Computed values

compound; symmetry; system; functional; remark; result; measured
In4Se3; Pnnm; temperature: 600, bands: hse06, carriers: electrons, doping: 19; perturbation theory (r2SCAN); -; ε∞ (AMSET input) 13.0; -
weberite-type La3TaO7; -; -; r2SCANh; -; magnetic moment per atom 0.00 μB per atom; -
spinel MgSc2Se4; Fd-3m; -; G0W0 with spin-orbit coupling; -; calculated electronic band gap 2.57 eV; optical gap 2.3 eV (a weak edge, below a stronger one near 2.8 eV, at 295 K, from a Tauc plot of absorption, on a powder)
K2Si4O9; P63/m; -; DFT-HSE06; -; calculated electronic band gap 6.72 eV; -
Sr3GeN3(3-2-12) surface; R-3; -; DFT-r2SCAN; -; ionization energy 2.38 eV; -
LiNbO3-type FeScO3; R3c; -; PBEsol+DMFT at 600 K with no U on the anions; -; "photon energy at which an insulator's DMFT absorption coefficient reaches 5 μm⁻¹ 3.2 eV; DMFT-calculated linear absorption coefficient for 633 nm light 0.0 per μm; 633 nm optical reflectivity within DMFT 14 %; Eg (paramagnetic, DMFT optics) 2.7 eV; solar absorptance αs of a 200 nm thick film (DMFT) 6 %"; -
Bi3O2S3(001) surface; I4/mmm; -; DFT-r2SCAN; -; surface energy σ 0.16 J/m²; -
SrCu2O2; I41/amd; -; r2SCAN+rVV10 with independent particles and HSE06's gap, at 589 nm; -; "optical birefringence at λ = 589 nm (provided ħω is below the direct bandgap) 0.087; sub-direct-gap refractive index n(589 nm) 2.37"; -
BeSiSbP; Cc; -; DFT-r2SCAN; -; B0 78 GPa; -
tetragonal LaOF; P4/nmm; -; DFT-r2SCAN; -; volume 16.1 Å³/atom; volume 16.32 Å³/atom (diffraction)
Ca2Co4Ge3P; P4mm; -; DFT-r2SCAN; the magnetic order is undecided; magnetic moment per atom 0.10 μB per atom; -
Rb2Mo(O2)4; P21/c; -; r2SCANh; -; static dielectric constant ε0 6.7; -
HgTeO3; P-1; -; r2SCANh; without LO-TO splitting; ω_max(Γ) 749 cm^-1; -
rock-salt ScS; Fm-3m; -; DFT-r2SCAN; -; "Fermi-surface variation of the superconducting energy gap Δ calculated with r2SCAN 54 %; r2SCAN superconducting coherence length in the clean limit 62 nm; clean-limit London penetration depth (r2SCAN) 40 nm; λ⟨ω²⟩ (r2SCAN) 327 meV²; ω_log (r2SCAN) 16.0 meV; clean-limit depairing current density 99.19 MA/cm²"; -
BaTl2Pb4; C2/m; -; DFT-r2SCAN; -; ΔEf -0.27 eV per atom; -
Tl2HfTe3; P21/m; -; DFT-r2SCAN; -; "shear modulus G 15 GPa; elastic modulus (E) 37 GPa"; -
ScAlGe; Cmcm; -; phonons alone in r2SCAN, at 300 K; -; "r2SCAN electron mean free path at 300 K, including any spin-orbit correction 11.1 nm; r2SCAN electron-phonon resistivity at 300 K, SOC-corrected where applicable 20.63 micro-ohm cm"; -
YWN2; Pnma; (103) surface; DFT-r2SCAN; -; surface energy σ 1.91 J/m²; -
Sc4CSb2; I4/mmm; -; DFT-r2SCAN; -; B0 84 GPa; -
DyPtSn; P-62m; -; DFT-r2SCAN; -; "shear modulus G 60 GPa; elastic modulus (E) 155 GPa"; -
Bi2CoFeO6; P4mm; -; Meep, on r2SCAN with the gap of HSE06; -; "wire-grid extinction ratio (ER) at λ = 248 nm 19.8 dB; optical transmission through the wire-grid polarizer (WGP) at 248 nm 53 %"; -
Cs2Bi2O5; Imma; (011) surface; DFT-r2SCAN; -; surface energy σ 0.32 J/m²; -
HfNi2B2; C2/c; -; r2SCAN, for the best-conducting or the mean polarisation; above a zero of ε1 at 4.03 eV that is too damped to count; lowest plasmon energy (best-conducting or mean polarization) 21.39 eV; -
Mg2ZnTe3; Cc; temperature: 300, mass of: Zn, mass: 24.3; Boltzmann equation in r2SCAN, with Zn's mass set to 24.3; -; "r2SCAN BTE 4ph share of heat-carrying phonon scattering at T = 300 K with mass substitution on one element 17.6 %; mean free path above which phonons carry half of the heat at 300 K (Boltzmann transport equation, r²SCAN, altered mass for one element) 174.6 nm; κL along a at 300 K (BTE, r2SCAN, one element's mass modified) 13.14 W/m·K; phonon thermal conductivity along the b axis at T = 300 K from r²SCAN Boltzmann transport calculations with the mass of one atomic species modified 11.45 W/m·K; lattice thermal conductivity along the c axis at 300 K (BTE, r2SCAN, one element's mass modified) 13.10 W/m·K"; -